At the r²SCAN level, RuGe2 (Cmce) (+1% biaxial strain parallel to (001)) shows a cell volume per atom of 16.3 Å³ per atom.
At the GGA-PBEsol level, TiPtSi (Pnma) (-4.5% biaxial strain parallel to (001)) (remark: without LO-TO splitting) shows a highest phonon wavenumber at q = 0 (without LO–TO splitting) of 475 1/cm.
At the r²SCAN level, CdZn3SO3 (Pm) shows a cell volume per atom of 14.9 Å³ per atom.
According to GW (G₀W₀@PBE), Al4Te2SeS (P3m1) has a calculated min. direct gap of 2.320 eV.
At the HSEsol level, ScGaO3 (R32) shows a calculated min. direct gap of 5.684 eV.
At the GGA-PBEsol level, EuGe2 (P6/mmm) (+3% biaxial strain parallel to (0001)) shows an avg. Fermi velocity v_F of 3.296 10⁵ m/s and a largest atomic spin magnetic moment of 6.652 Bohr magnetons.
At the PBE+SOC level, W2GeSi3 (Amm2) ((100) plane strained biaxially by +3%, remaining dimensions unchanged) shows a mean density of states in a window of roughly ±0.2 eV centred on E_F of 0.159 states/eV per atom.
At the GGA-PBEsol level, CoCu3Al8 (C2) (+0.5% biaxial strain in the (001) plane) shows a mean density of states in a window of roughly ±0.4 eV centred on E_F of 0.398 states/eV per atom, a strain energy per atom of 0.317 meV per atom and an average in-plane normal stress (+ tensile, − compressive) of 0.810 GPa.
According to r²SCAN, AgCuCl2 (R-3m) has a calculated min. direct gap of 0.680 eV.
According to MACE-MPA-0 (machine-learned potential), InGaP2 (P3m1) (-1.5% biaxial strain parallel to (10-10)) has a strain energy per atom of 4.442 meV per atom and an average in-plane normal stress (+ tensile, − compressive) of -2.017 GPa.
At the optB88-vdW level, WReSe2Te2 (P3m1) shows a mean density of states in a window of roughly ±0.2 eV centred on E_F of 0.537 states/eV per atom.
At the GGA-PBE level, CaPd5 (P6/mmm) shows a theoretical density of 8.600 g/cm^3, a mean nearest-neighbour distance of 2.756 Å, a unit-cell parameter a of 5.347 Å, a lattice parameter c of 4.462 Å and an avg. 1NN shell distance (Pd site) of 2.700 Å. When it is measured, a = 5.147, c = 4.224 Å (diffraction).
According to PET-MAD-S 1.6+D3(BJ) (machine-learned potential), 2H-WSe2 (remark: without LO-TO splitting) has a highest phonon wavenumber at q = 0 (without LO–TO splitting) of 313 1/cm. Experiment gives it a highest zone-centre phonon of 310 cm⁻¹ (resonant Raman scattering).
At the r2SCAN+rVV10 level, VMoS2Se2 (P-6m2) shows a cell volume per atom of 19.3 Å³ per atom.
At the PBE+D3(BJ)-ATM+SOC level, HfZrMoN3 (P3m1) shows a mean density of states in a window of roughly ±0.4 eV centred on E_F of 0.325 states/eV per atom.
According to rigid-ion Morse (force field), B1 CaO has a v_L (polycrystal) of 7.797 km s⁻¹, a transverse sound velocity v_t of the polycrystalline aggregate of 4.389 km s⁻¹ and an elastic-constant Debye temperature T_D of 609.0 K. In experiments on it, the longitudinal speed of sound is 8.118 km/s (rock salt, 298 K, Hill average of single-crystal constants, ultrasonic pulse), the transverse speed of sound is 4.92 km/s (rock salt, 298 K, Hill average of single-crystal constants, ultrasonic pulse) and the Debye temperature is 648 K (from elastic constants at 80-270 K).